formula, symmetry, system, theory, remark, theoretical band-gap energy [eV], expt.
Ra2Sr2SiGe, No. 115, in the Ba2Sr2SiGe lattice, HSE, -, 0.41, -
Fe8S4TeSe3, No. 107, -, PBEsol+DMFT, -, 0.00, -
Ti2W10Al3Cu, Fmm2, +4.5% biaxial strain in the (001) plane, HSE, -, 0.00, -
CdSiN2, No. 166, in the CdCN2 lattice, HSE03, -, 0.00, -
Kr, Fm-3m, -, HSE06+D3, -, 8.65, "Kr (solid, Fm-3m): band gap = 11.7 eV (from Wannier series limit, n=2 and 3 lines, optical exciton series)"
GeTeF6, No. 148, 15 GPa, optB86b-vdW, -, 2.33, -
Mg2C, No. 225, "(001) in-plane biaxial strain of -2.25%, no out-of-plane cell relaxation", DD-r²SCANH, -, 1.63, -
LaNi2C4, No. 141, in the LaNi2O4 lattice, HSE, -, 0.00, -
Cs2SrF4, No. 139, -, r²SCAN, -, 6.47, -
Nb5VCoAg, No. 25, -, HSE, -, 0.00, -
Ga2B2As3Sb, No. 156, "(10-10) in-plane biaxial strain of +2%, no out-of-plane cell relaxation", HSE, -, 0.00, -
Ge3S5Te, No. 156, in the Hf3S5Te lattice, HSE, -, 0.00, -
Hf2Ti3N5, I4/mmm, -, GGA-PBEsol, -, 0.00, -
Hf2VS4Se2, P3m1, on the lattice of Mo2VS4Se2, PBEsol+DMFT, -, 0.00, -
TiNbMo3Al3, No. 25, sheared by +4.5% between the [100] and [001] axes, GGA-PBEsol, -, 0.00, -
CsYCl2Br2, No. 160, in the RbYCl2Br2 lattice, HSE06@PBE, -, 5.58, -
Sr2Pt4SnGeSi2, No. 115, 16 GPa, HSE, -, 0.00, -
Cu8In3Sn, No. 160, -, r²SCAN+SOC, -, 0.00, -
RuCoPbO6, No. 163, -, PBEsol+DMFT, -, 0.00, -
WRhNi2, P4/mmm, on the lattice of TaRhNi2, DFT-LDA, -, 0.00, -
Sc3ZrNi2, No. 123, -, WC, -, 0.00, -
Sc2InGaN4, Ima2, -, GGA-PBEsol, -, 1.85, -
In3PAs2, No. 119, -, PBE0, -, 1.01, "In3PAs2 (alloy, F-43m): band gap = 0.7 eV (0 K, transmission edge and photoluminescence)"
Cr3C2, No. 63, -1.2% uniaxial deformation along [010], HSE, -, 0.00, "unstrained Cr3C2 (Pnma): band gap = 0 eV (metallic, no gap)"
MnCd7SeTe7, Pmm2, -, HSE, -, 1.49, -
GaIn5As3Sb3, No. 25, +2.4% uniaxial deformation along [100], r²SCAN0, -, 0.97, -
ScInTe3, No. 36, "uniaxial strain ∥ [100]: -4.5%, transverse dimensions constant", HSE06+D3, -, 0.92, -
Ti2Rh, No. 139, -, GGA-PBEsol, -, 0.00, "Ti2Rh (phase not stated): band gap = 0 eV (a metal, no gap)"
AmOCl, P4/nmm, "+2.25% uniaxial strain along [110], other dimensions held", r²SCAN, doubtful, 0.00, -
Na2BaBe2F8, No. 166, -, PBE0, -, 9.88, -
HfTe, No. 129, +1.2% (001) biaxial strain, rVV10, -, 0.00, -
TiAlMo5, No. 42, -, HSE12, -, 0.00, -